First-principles data

- RbAuO2 (P21/m): HSE06 hybrid DFT volume 22 Å3/atom [measured: RbAuO2 (Cmcm): volume 20.89 Å³/atom (diffraction)]
- V-Pt compound VPt3 (Pm-3m), zirconium atom occupying a platinum lattice site, 1 in 24: DFT (PBEsol) near-Fermi-level density of states (DOS, window half-width ≈ 0.4 eV) 1.040 states/eV per atom, spin polarisation near the Fermi level 58.39 %, total spin moment per cell 12.71 μ_B, maximum spin magnetic moment on a single atom 1.548 μ_B
- Hf3ZrTiSe9Cl, 2D sheet, close pair: HSE06 hybrid DFT (remark: doubtful) work function 4.9 eV
- Ba3In2O4S2(101) slab (I4/mmm), 8.4 Å film: optPBE-vdW (remark: doubtful: it includes the strain energy of another functional's geometry) γ_surf 0.8 J m⁻²
- magnesium zirconium nitride MgZr3N (Pm-3m), hafnium atom occupying a zirconium lattice site, 1 in 24: PET-OMat-S (machine-learned potential) substitutional energy 0.1 eV
- AgBi2S3Cl(010) slab (P21/m), 6.0 Å film: LAK VBM depth below vacuum 5.6 eV
- BaSr3Sb2O(100) slab (I4mm), 12.4 Å film: DFT-LDA (remark: doubtful: it includes the strain energy of another functional's geometry) γ_surf 0.8 J m⁻²
- alpha-Ga2O3(0001) slab (R-3c), 9.0 Å film: DFT-LDA VBM depth below vacuum 7.4 eV
- barium tantalum oxide Ba5Ta4O15 (P-3m1), sulfur atom occupying an oxygen lattice site (site 1 of 3), 1 in 15: MACE-MPA-0 (machine-learned potential) substitutional energy 3.8 eV
- Hf2Sn2S5Se3 (P3m1), neutral Hf interstitial, 48-atom cell: rVV10 (remark: doubtful) total spin moment per cell 0.409 μ_B, maximum spin magnetic moment on a single atom 0.032 μ_B
- Ca2BiSbO6 (R-3), Sn substituting for Sb, 1 in 4: vdW-DF-cx (remark: doubtful) total spin moment per cell 0.137 μ_B, maximum spin magnetic moment on a single atom 0.009 μ_B
- beta-OsP4 (P-1), Si substituting for P (site 4 of 6), 1 in 36: SCAN calculated maximum bandgap in the neighbourhood of the Fermi energy 1.373 eV, calculated HOMO-LUMO gap 0.000 eV [measured: undoped OsP4 (h, triclinic, P-1): band gap 0.6 eV (powder, 450 to 500 K, thermal gap, twice the resistivity activation energy, resistivity vs temperature)]